Calculated properties

NiCuSn₈ intermetallic (space group C222) was studied in r2SCAN, where its calculated electronic band gap equals 0.0 eV.
Within PET-OMat-S (machine-learned potential), Sc2Ru3Pd3C2 (space group P-4m2) is found to have a lowest zone-centre optic mode frequency (negative when imaginary) of 64.01 cm-1.
Within LDA, NaCuO (space group I4/mmm) (-1% biaxial strain in the (001) plane) is found to have a cell volume per atom of 14 Å^3/atom. In experiments on unstrained NaCuO (I4/mmm), the volume is 15.27 Å³/atom (diffraction).
Within PET-OMat-S (machine-learned potential), Sb2AlAs3 (space group I-4m2) is found to have a cell volume per atom of 30 Å^3/atom.
Within PBE, GaAl3N4 (space group Cm) (-1.5% biaxial strain in the (001) plane, other dimensions held) is found to have a m_h* (harmonic average over directions) of 0.694 m_e.
Within LDA, HgMg₂STe₃Zn (space group Pmm2) ((001) plane strained biaxially by -0.5%) is found to have an electron band mass of 0.10 m_e.
Within PBE+U, Na₂CoSnO₄ (sodium cobalt tin oxide) (space group Pc) is found to have a net magnetic moment μ of 0.4 μB per atom.
Within PBE, Rh₃Cu₃Ni₂ intermetallic (space group R3̄m) is found to have a calculated density of 9.938 g/cm3, an average nearest-neighbour interatomic distance of 2.495 angstrom, a length of lattice vector a of 4.194 angstrom, a lattice parameter c of 20.29 angstrom and an average distance from the Ni site to its 14 nearest neighbors of 2.728 angstrom.
Within PW91, LuScTa₂O₈ (lutetium scandium tantalum oxide) (space group Cm) (uniaxial strain ε = -1% along [100]) (remark: doubtful) is found to have a m_h* (harmonic average over directions) of 8.328 m_e.
HfNbN₂ (hafnium niobium nitride) (space group P4/mmm) was studied in PBEsol, where its formation enthalpy equals -1.6 eV atom⁻¹.
Within PBE, AlAsInSb (space group Pmm2) ((001) plane strained biaxially by -0.5%) is found to have a distance from Al to its farthest first-shell neighbor of 2.669 angstrom and an out-of-plane strain ε_⊥ for the (001) orientation of 0.503 %.
Cs₃NbAl₂C₃ (cesium niobium aluminum carbide) (space group P6̄2m) was studied in r2SCAN (remark: doubtful: it includes the strain energy of another functional's geometry), where its formation enthalpy equals 0.4 eV atom⁻¹.
Within PBE, a nanosheet of MoSTe (uniaxial ε = +2% along the shortest lattice translation) is found to have an average nearest-neighbour interatomic distance of 2.530 angstrom, a thickness d from the bottommost to the topmost atom of 3.364 angstrom, a shortest Mo nearest-neighbour distance of 2.434 angstrom, a distance from Mo to its farthest first-shell neighbor of 2.738 angstrom and an in-plane lateral strain of -0.458 %.
Br₂ClGe₃I₆Rb₃ (space group Cm) ((001) plane strained biaxially by -1.5%) was studied in PBEsol, where its length of lattice vector a equals 13.25 angstrom, its unit-cell parameter b equals 8.131 angstrom, its lattice parameter c equals 10.15 angstrom, its calculated density equals 4.357 g/cm3, its average nearest-neighbour interatomic distance equals 2.859 angstrom and its shortest Br nearest-neighbour distance equals 2.540 angstrom.
Within PET-MAD-S 1.6 (machine-learned potential), Bi₂CCa₂Y₂ (space group P6̄m2) is found to have a lowest zone-centre optic mode frequency (negative when imaginary) of 54.76 cm-1.
AlAs₂B (space group R3m) (uniaxial strain ε = +3% along [0001]) was studied in PET-OMAD-S (machine-learned potential), where its cell volume per atom equals 18 Å^3/atom.
Within r2SCAN, LaPd₅ intermetallic (space group P6/mmm) is found to have a formation enthalpy of -0.6 eV atom⁻¹.
GeLi₂MoO₆ (space group R3̄) (under an applied pressure of 6 GPa) was studied in PBEsol, where its m_h* (harmonic average over directions) equals 1.816 m_e.
Within r2SCAN, FeNiCl4 (space group Cmmm) is found to have a largest local spin magnetic moment μ_spin of 3.480 μ_B.
Within rev-vdW-DF2, Mo₂PtSe₂Te₄ (space group P3m1) is found to have a cell volume per atom of 24 Å^3/atom.
Within PBE, ZrTiN2 (space group R-3m) is found to have a length of lattice vector a of 3.137 angstrom, a lattice parameter c of 15.30 angstrom, a calculated density of 6.383 g/cm3 and an average nearest-neighbour interatomic distance of 2.192 angstrom.
RuCoNi₃Al₅ intermetallic (space group Amm2) (uniaxial strain ε = -1.5% along [010]) was studied in LDA, where its electronic DOS in a window of about ±0.2 eV centered on the Fermi energy equals 0.588 states/eV per atom, its spin polarization near E_F equals -0.93 % and its largest local spin magnetic moment μ_spin equals 0.147 μ_B.
Li3BIn (space group Pm-3m) was studied in MACE-MPA-0 (machine-learned potential) (remark: without LO-TO splitting), where its highest-frequency Γ mode without LO–TO splitting equals 646 cm-1.
Within PBEsol, Sc₄AlN₅ (scandium aluminum nitride) (space group R3̄m) (shear strain of +1.8% between the [112̄0] and [0001] directions) is found to have a strain energy per atom of 1.632 meV atom⁻¹ and a shear stress of 2.727 GPa.
Within PET-MAD-S 1.6 (machine-learned potential), C₂SiTi (space group P3m1) is found to have a lowest zone-centre optic mode frequency (negative when imaginary) of 123.0 cm-1.
Mn₂IrPd intermetallic (space group C2/m) was studied in PBEsol, where its cell volume per atom equals 13 Å^3/atom.
Within MACE-MPA-0 (machine-learned potential), rhodochrosite (MnCO3) (space group R-3c) (-1% biaxial strain in the (10-10) plane) is found to have a strain energy per atom of 1.018 meV atom⁻¹ and a mean in-plane stress σ_∥ (positive = tensile) of -1.491 GPa.
Within vdW-DF-cx, Ga7CCl12 (space group R-3) (at 8 GPa) is found to have an electronic DOS in a window of about ±0.4 eV centered on the Fermi energy of 0.167 states/eV per atom.
Within MACE-MPA-0 (machine-learned potential), Pt₃Pd₅Si₄ (platinum palladium silicide) (space group P3m1) is found to have a formation enthalpy of -0.6 eV atom⁻¹.
Ni3SO6 (space group R3) (+1.5% biaxial strain in the (0001) plane) was studied in LDA+U (remark: not the ground state), where its largest local spin magnetic moment μ_spin equals 1.706 μ_B.
HfGeSi2O8 (space group P3m1) was studied in MACE-MPA-0 (machine-learned potential), where its formation enthalpy equals -2.7 eV atom⁻¹.
lanthanum tantalate (LaTaO₄) (space group Cmc2₁) was studied in r2SCAN+rVV10 (remark: doubtful), where its electron band mass equals 1.18 m_e.